Computed values

According to DFT-r2SCAN, the (001) face of Ge4Pd2Sr3 (space group C2/m) (film thickness 17.5 Å) has a surface energy of 0.82 J/m2.
According to DSH, Cd(Sn) in tetragonal rutile O2Sn (site fraction 1/8) (remark: doubtful: the moment doesn't fit the electron count, so bands are partly filled on this k-mesh) has a computed widest gap near the Fermi level of 1.887 eV, a computed gap between filled and empty levels of 0.000 eV, a net spin moment of the cell of 1 μB and a largest spin moment on one atom of 0.249 μB. In experiments on undoped O2Sn (P42/mnm), the band gap is 3.6 eV (300 K, optical).
According to PET-OMAD-S (machine-learned potential), Si(Al) in AlCuPt2 (space group P4/mmm) (site fraction 1/8) has a substitution energy of 0.99 eV.
According to rVV10, Pb2Sn2S3Te (space group Amm2) has a volume of 28.2 Å³/atom.
At the PET-OMat-S (machine-learned potential) level, Ta substituting for W in a sheet of WMoTe4 (1 in 6) shows a substitution energy of -0.88 eV.
According to DFT (LDA), the (001) face of Ba2CoN2 (space group I4/mmm) (film thickness 6.3 Å) has a surface energy of 0.55 J/m2.
At the DFT-HSE06 level, Ti2Si3 (space group P63/mmc) shows a density of states within about 0.4 eV of the Fermi level of 0.371 states/eV per atom.
According to r2SCAN+rVV10, Be2SnSiP4 (space group I-4) has a volume of 18.1 Å³/atom.
According to DFT-r2SCAN, CsGeSbBr6 (space group P312) has a lowest optical phonon at the zone centre (negative if imaginary) of -62.77 cm⁻¹.
At the DFT-PBEsol level, CoIr2Ru (space group Cm) shows a computed band gap of 0.00 eV.
According to BEEF-vdW, Pd2Si2Tm (space group I4/mmm) has a net magnetic moment of 0.27 μB/atom.
According to PBEsol+D3(BJ), boron at the zinc position in zinc-blende ZnS (space group F-43m, #216) (1 in 27) (remark: doubtful) has a net spin moment of the cell of 0.248 μB and a largest spin moment on one atom of 0.028 μB.
At the DFT-r2SCAN level, a neutral Pd vacancy (site 2 of 3) in Ba2Pd4AuSb3 (space group P-4m2) (30-atom cell, from the pure elements) shows a formation energy of 1.09 eV.
According to DFT-HSE06, In2La3 (space group Immm) (remark: doubtful: it includes the strain energy of another functional's geometry) has a formation energy of -0.55 eV/atom.
At the DFT-r2SCAN level, the (110) face of AgGaInLa (space group F-43m) (film thickness 5.0 Å) shows a mean distance to the nearest neighbour of 2.957 Å, a distance between the film's outermost nuclei of 3.316 Å and a shortest distance between two atoms of 2.934 Å.
According to DFT-HSE06, Mo(Co) in CoNiSi (space group Pnma) (site fraction 1/8) has a density of states within about 0.4 eV of the Fermi level of 0.476 states/eV per atom.
According to PET-OMat-S (machine-learned potential), the (10-10) surface of beta-Ge3N4 (space group P63/m) (13.9 Å film) has a surface energy of 1.53 J/m2.
At the HISS level, GeIrMnTi (space group F-43m) shows a computed smallest direct gap of 2.718 eV.
According to TM, the (10-10) face of AgIn3Pt2Y3 (space group P-62m) (film thickness 13.3 Å) has a work function of 3.53 eV.
At the DD-r2SCANH level, a neutral Ta vacancy (site 1 of 2) in MgZrTa2O8 (space group P2) (24-atom cell) (remark: doubtful) shows a computed widest gap near the Fermi level of 2.103 eV.
According to DFT-PBEsol, the (10-10) face of Mn5Ni (space group P-62m) (film thickness 7.4 Å) (remark: doubtful) has a net magnetic moment of 0.92 μB/atom.
According to DFT-HSE06, the (100) face of LaMn2NSi (space group Cmcm) (film thickness 3.8 Å) (remark: not the ground state) has a net magnetic moment of 1.48 μB/atom.
According to r2SCAN+D3(BJ), La substituting for Ba in Ba2ThAg2Se5 (space group C2/m) (1 in 6) has a substitution energy of 0.64 eV.
At the optB88-vdW level, CHf2N2Zr (space group Immm) shows a density of states within about 0.2 eV of the Fermi level of 0.272 states/eV per atom.
At the DFT-r2SCAN level, Ga substituting for Zn in Ba3Au2Zn2P4 (space group P-3m1) (1 in 8) shows a density of states within about 0.4 eV of the Fermi level of 0.206 states/eV per atom.
According to rev-vdW-DF2, a sheet of HfZr3Se8 (space group R-3m) (1 layer) has an electron affinity of 5.30 eV.
At the r2SCAN+D3(BJ)-ATM level, F(O) (3-fold site) in CsNO3Os (space group Pnma) (site fraction 1/12) shows a computed widest gap near the Fermi level of 1.540 eV and a computed gap between filled and empty levels of 1.431 eV.
According to HSEsol, the (10-10) surface of MoCo5 (space group P-62m) (11.3 Å film) has a net magnetic moment of 1.53 μB/atom.
At the DFT-PBEsol level, the (100) surface of Au2Cu2SnSb (space group I4mm) (6.2 Å film) shows a computed band gap of 0.00 eV.
According to DFT-r2SCAN, Pb(Ru) in pyrochlore Lu2O7Ru2 (site fraction 1/8) has a substitution energy of 0.98 eV.
According to MACE-MPA-0 (machine-learned potential), the (10-11) face of geikielite (MgO3Ti) (film thickness 8.3 Å) has a surface energy of 1.22 J/m2.
At the DFT-PBEsol level, Co4PtNi2 (space group R3m) shows a formation energy of 0.06 eV/atom.